According to SCAN, Nb2Se5 [#55] has a calculated minimum vertical band gap of 0.316 eV.

According to r2SCAN meta-GGA, Sr2ZnBi2 [#72] has a longest center-to-vertex distance in the Bi coordination polyhedron of 2.830 angstrom.

According to revPBE+D3(BJ), quicklime (CaO) has a hole eff. mass (directional harmonic avg.) of 0.868 m_0, a shear modulus (VRH average) of 79.51 GPa, a VRH Young's modulus of 192.5 GPa, an elastic stiffness c11 of 228.3 GPa and an elastic stiffness c12 of 51.96 GPa. Measurements on it find a shear modulus of 81 GPa (rock salt, 298 K, Hill average of single-crystal constants, ultrasonic pulse), a Young's modulus of 181 GPa (polycrystal, 273 K), a C11 of 223 GPa (NaCl type, single crystal, 298 K, adiabatic) and a C12 of 59 GPa (NaCl type, single crystal, 298 K, adiabatic).

According to SevenNet-0 (machine-learned potential), RuO2 [P42/mnm] has a lowest zone-centre optic mode frequency (negative when imaginary) of 138.1 cm⁻¹.

At the PBE0@PBE level, RbCaInP2 [#115] shows a calculated band gap of 2.23 eV.

According to WC, HfWCo2 [#123] has a density of electronic states g(E) within roughly 0.2 eV on either side of the Fermi level of 0.978 states/eV per atom and a Fermi velocity averaged over the Fermi surface of 2.918 10⁵ m/s.

At the DFT-LDA level, Al2NP [#156] shows a lowest zone-centre optic mode frequency (negative when imaginary) of 146.8 cm⁻¹.

According to SevenNet-l3i5 (machine-learned potential), Sr2HfMoN4 [#12] has a shear modulus (VRH average) of 77.69 GPa and a VRH Young's modulus of 199.0 GPa.

According to GFN1-xTB (tight binding), a sheet of boron nitride (BN) (under an in-plane biaxial strain of -1%) has a calculated band gap of 4.29 eV.

At the r2SCAN meta-GGA level, chromium(II) selenide (CrSe) [#194] (remark: not the ground state) shows a density of electronic states g(E) within roughly 0.2 eV on either side of the Fermi level of 0.460 states/eV per atom, a Fermi velocity averaged over the Fermi surface of 3.770 10⁵ m/s, a DOS spin polarization near EF of 37.82 % and a maximum local spin moment of 3.647 μB. Measurements on CrSe (P63/mmc) find an ordered moment of 2.9 μB (powder, for Cr, in the basal plane, neutron diffraction).

According to revTPSS, LaYLu2O6 [#6] (uniaxially strained by -1% along [100]) has a calculated band gap of 3.58 eV.

According to GGA-PBE, Hf2ZrS6 [#164] has a calculated minimum vertical band gap of 1.484 eV.

At the GGA-PBEsol level, Sr2RuBiO6 [#123] shows a calculated band gap of 0.00 eV.

At the PW91 level, europium iron arsenide (EuFe2As2) [#139] (remark: doubtful) shows a density of electronic states g(E) within roughly 0.2 eV on either side of the Fermi level of 0.869 states/eV per atom and a DOS spin polarization near EF of 37.97 %.

At the PET-OMat-S (machine-learned potential) level, ordered Ni3Ge0.5Si0.5 [#123] (uniaxially strained by -2% along [001]) shows a strain energy of 2.550 meV/atom and a σ_uniaxial (tensile > 0) of -3.655 GPa.

According to PBE+D4, rock-salt LaAs [Fm-3m] has a mean atomic volume of 29.0 Å^3/atom. Experimentally, it has a volume of 29.09 Å³/atom (diffraction).